First-principles data

Within MACE-MPA-0 (machine-learned potential), Ag2 Sc1 [I4/mmm, No. 139] is found to have an average volume per atom of 19 Å3/atom. orthorhombic PbCl$_{2}$ (+2.25% biaxial strain in the (010) plane) was studied in DFT (r2SCAN), where its average volume per atom equals 27 Å3/atom. In experiments on unstrained PbCl2 (Pnma), the volume is 25.91 Å³/atom (diffraction).